InSc3N4 (Cmmm), Ti-for-Sc substitution (site 3 of 3), 1 in every 12 substituted / HSE06 hybrid DFT / computed largest spacing between adjacent energy levels near the Fermi level: 1.476 eV / computed energy gap between occupied and unoccupied states: 0.000 eV
SnMg4SiO8 (P3m1), neutral O vacancy (site 3 of 4), simulation box of 42 atoms / DFT (PBEsol) / computed largest spacing between adjacent energy levels near the Fermi level: 1.888 eV / computed energy gap between occupied and unoccupied states: 1.888 eV
Mn3ZnO7 (R-3), Cd-for-Zn substitution, 1 in every 4 substituted / HSE06 hybrid DFT (remark: not the ground state) / computed largest spacing between adjacent energy levels near the Fermi level: 3.465 eV / computed energy gap between occupied and unoccupied states: 3.465 eV / net spin magnetic moment per cell: 36 μ_B / largest on-site spin moment: 2.745 μ_B
Bi4SnS7 (P-3m1), Cl-for-S substitution (site 2 of 4), 1 in every 21 substituted / HSE06 hybrid DFT / computed largest spacing between adjacent energy levels near the Fermi level: 0.864 eV / computed energy gap between occupied and unoccupied states: 0.000 eV
Hf3Lu4O12 (P-1), Se-for-O substitution (site 6 of 6), 1 in every 24 substituted / HSE06 hybrid DFT / computed largest spacing between adjacent energy levels near the Fermi level: 4.562 eV / computed energy gap between occupied and unoccupied states: 4.562 eV
UCaBa2O6 (P2_1/c), neutral U vacancy, simulation box of 40 atoms / DD-r2SCANH (remark: doubtful) / computed largest spacing between adjacent energy levels near the Fermi level: 3.801 eV
GaIn3SeS3 (Pm), neutral S vacancy (next to 3 In), simulation box of 32 atoms / HSE06 hybrid DFT / computed largest spacing between adjacent energy levels near the Fermi level: 1.811 eV / computed energy gap between occupied and unoccupied states: 1.811 eV
nickel(II) oxide (R-3m) / CAM-B3LYP (remark: doubtful: the step to a band edge, which was taken from another method's bands, may not hold here) / computed largest spacing between adjacent energy levels near the Fermi level: 7.520 eV / computed energy gap between occupied and unoccupied states: 7.520 eV; vs observed: band gap 4.0 eV (powder, O K-edge x-ray emission and absorption)
ytterbium(II) bromide (Pbca) / DSH (remark: 4f levels left out) / computed largest spacing between adjacent energy levels near the Fermi level: 6.518 eV / computed energy gap between occupied and unoccupied states: 6.518 eV
orthorhombic perovskite zinc metagermanate, Ga-for-Ge substitution, 1 in every 8 substituted / DFT (PBEsol) (remark: doubtful: the moment doesn't fit the electron count, so bands are partly filled on this k-mesh) / computed largest spacing between adjacent energy levels near the Fermi level: 2.047 eV / computed energy gap between occupied and unoccupied states: 0.000 eV
ZnMgS2 (Pna2_1) / GW (G₀W₀@r2SCAN) / computed largest spacing between adjacent energy levels near the Fermi level: 4.519 eV / computed energy gap between occupied and unoccupied states: 4.519 eV
magnesium orthogermanate (Fd-3m) / HSE06 hybrid DFT / computed largest spacing between adjacent energy levels near the Fermi level: 5.254 eV / computed energy gap between occupied and unoccupied states: 5.254 eV; vs observed: Mg2GeO4 (spinel, Fd-3m): optical gap 5.1 eV (film, spectroscopic ellipsometry)